Task: estimate the PET-OMat-S (machine-learned potential) result for triclinic K₂H₄CoSe₂O₁₀ (P-1).
Answer: volume 13.4 Å³ per atom
Experiment gives it a volume of 12.52 Å³/atom (diffraction).

Task: estimate the GGA-PBEsol result for tetragonal Fe₂Co₂Al₃Si (P4/mmm).
Answer: volume 11.1 Å³ per atom

Q: What does MACE-MPA-0 (machine-learned potential) give for V4N (Pm-3m) (+1% biaxial strain in the (110) plane)?
A: The volume is 12.4 Å³ per atom.

Q: What does GGA-PBEsol give for tetragonal ErZrBi (P4/nmm) (P = 3 GPa)?
A: The volume is 25.3 Å³ per atom.